Compound, Symmetry, System, experimental value, Method, Remark, Result
ordered CGe0.5Si3.5, R3m, -, -, r²SCAN+SOC, -, density of states within about 0.2 eV of the Fermi level 0.105 states/eV per atom
IrMo, P4/mmm, -, IrMo (Pmma): volume 14.64 Å³/atom (diffraction), hybrid DFT (HSE06), -, volume 15 Å³ per atom
V3NbC4, Pm-3m, -, -, DFT-LDA, -, energy of formation -0.5 eV per atom
CaRbCsF4, I4mm, -, -, DFT (PBEsol), -, volume 20 Å³ per atom
CuCaF6, R-3, -, -, SevenNet-l3i5 (machine-learned potential), -, elastic constant C44 22.53 GPa; Poisson's ratio (Hill average) 0.223; longitudinal speed of sound in a polycrystal 2.993 km/s; transverse speed of sound in a polycrystal 1.786 km/s; elastic Debye temperature 244.1 K
AgMgLa, I4/mmm, -, -, DFT (r2SCAN), -, "density of states within about 0.2 eV of the Fermi level 0.931 states/eV per atom; Drude plasma energy (mean over directions) 3.292 eV; Drude plasma energy (in the basal plane) 3.191 eV; Drude plasma energy (along c) 3.484 eV; resistivity times mean free path, ρλ (mean over directions) 17.71 10⁻¹⁶ Ω m²; resistivity times mean free path, ρλ (in the basal plane) 18.81 10⁻¹⁶ Ω m²"
In3Al3P5Bi, Cm, -, -, r²SCAN+SOC, doubtful: it includes the strain energy of another functional's geometry, energy of formation -0.4 eV per atom
Ga3RhLa, I4mm, -, -, DFT (PBEsol), -, elastic constant C33 145.3 GPa; elastic constant C44 34.50 GPa; Poisson's ratio (Hill average) 0.349; longitudinal speed of sound in a polycrystal 4.210 km/s; transverse speed of sound in a polycrystal 2.026 km/s; elastic Debye temperature 252.8 K
In6PSb5, C222, at 1 GPa, -, PET-OMat-S (machine-learned potential), -, lowest optical phonon at the zone centre (negative if imaginary) 34.41 cm⁻¹
TaHf3C2N2, Cmmm, -, -, LAK, doubtful: it includes the strain energy of another functional's geometry, energy of formation -1.3 eV per atom
Nb3CN2, P-62m, -, -, PET-OMAD-S (machine-learned potential), -, bulk modulus 288 GPa
Ge, -, -, "shear modulus 54.8 GPa, Young's modulus 131.6 GPa (isotropic aggregate from single-crystal elastic constants), C11 129.2 GPa (single crystal, 273 K, high purity), C12 48 GPa (diamond), C44 68.3 GPa (diamond, 298 K, ultrasound)", DFT (PBEsol), -, density of states within about 0.2 eV of the Fermi level 0.018 states/eV per atom; shear modulus (Hill average) 47.99 GPa; Young's modulus (Hill average) 116.4 GPa; elastic constant C11 114.7 GPa; elastic constant C12 43.96 GPa; elastic constant C44 58.87 GPa
Na6H4IBr, C2/m, -, -, DD-r²SCANH, -, calculated band gap 5.2 eV
ordered Hf0.5Zr0.5SnS4, I-4m2, -, -, rev-vdW-DF2, -, energy of formation -0.9 eV per atom
Bi2CaO6, P-31m, "+1% biaxial strain in the (0001) plane, other dimensions held", -, hybrid DFT (HSE06), -, "calculated smallest direct gap 2.884 eV; energy relative to the unstrained cell 2.802 meV/atom; mean in-plane stress, positive in tension 2.993 GPa"
Pb2Sn2SeSTe2, P2/m, -, -, PET-OMat-S (machine-learned potential), -, energy of formation -0.4 eV per atom
delafossite AlAgO2, R-3m, +1.5% biaxial strain in the (10-10) plane, "unstrained AlAgO2 (3-layer polytype, R-3m): a = 2.887, c = 18.316 Å (powder XRD)", DFT (r2SCAN), -, lattice constant a 2.875 Å; lattice constant c 18.66 Å; density 6.157 g/cm³; mean distance to the nearest neighbour 1.969 Å; shortest distance from Ag to its first shell of neighbours 2.145 Å; longest distance from Ag to its first shell of neighbours 2.145 Å
B4N3As, P3m1, -, -, hybrid DFT (HSE06), -, density of states within about 0.2 eV of the Fermi level 0.135 states/eV per atom
Pd, -, +0.8% uniaxial strain along [111], "unstrained Pd (Fm-3m): plasma energy 5.5 eV, plasma energy 5.46 eV (Drude fit by eye to infrared optical constants), plasma energy 5.67 eV (from infrared Drude fit, optical)", DFT (r2SCAN), -, "density of states within about 0.2 eV of the Fermi level 2.146 states/eV per atom; mean Fermi velocity 2.932 10⁵ m/s; Drude plasma energy (mean over directions) 7.326 eV; Drude plasma energy (in the basal plane) 7.396 eV; Drude plasma energy (along c) 7.184 eV; resistivity times mean free path, ρλ (mean over directions) 4.466 10⁻¹⁶ Ω m²"
antiperovskite Co4N, -, +2.4% biaxial strain in the (001) plane, "Co4N (Pm-3m): ordered moment 1.75 μB (film, for Co, 17 K, polarised neutron reflectivity at 0.5 T)", DFT (PBEsol), -, "density of states within about 0.2 eV of the Fermi level 1.329 states/eV per atom; spin polarisation near the Fermi level -79.28 %; largest spin moment on one atom 1.946 μB; energy relative to the unstrained cell 16.69 meV/atom; mean in-plane stress, positive in tension 10.79 GPa"
Sr2TeBr2, R-3m, -, -, MACE-MPA-0+D3(BJ) (machine-learned potential), -, lowest optical phonon at the zone centre (negative if imaginary) 54.06 cm⁻¹
ScTaO4, Cmmm, -, -, DFT-LDA, -, energy of formation -3.5 eV per atom
VMoSi, P4/nmm, -, -, MACE-MPA-0 (machine-learned potential), -, lowest optical phonon at the zone centre (negative if imaginary) 115.1 cm⁻¹
GaSc3O, Pm-3m, on the lattice of Sc3FeO, -, DFT (r2SCAN), -, calculated band gap 0.0 eV
CuIn2O4, I4/mmm, -, -, DFT (r2SCAN), -, energy of formation -1.0 eV per atom
ordered Mg0.5Cd0.5SiSb2, I-4, -, -, DFT (PBEsol), -, elastic Debye temperature 228.8 K
Mo6GaSi, Pm-3, -, -, DFT (PBEsol), -, volume 15 Å³ per atom
Cd2AuZr, P4/mmm, -, -, optB88-vdW, without LO-TO splitting, top optical phonon 179 cm⁻¹
RuPbTeO6, P312, -, -, DFT (PBEsol), -, shear modulus (Hill average) 44.42 GPa; Young's modulus (Hill average) 116.1 GPa; elastic constant C11 220.5 GPa; elastic constant C12 114.8 GPa; elastic constant C13 59.89 GPa; elastic constant C33 98.73 GPa
GaInTe3, Cmc21, -, -, rVV10, -, volume 33 Å³ per atom
Hg3Se2Te, C222, -, -, DFT (PBEsol), -, bulk modulus 48 GPa
ZnCoMn2, P4mm, +1.5% biaxial strain in the (100) plane, -, mBEEF, -, net moment 2.3 μB per atom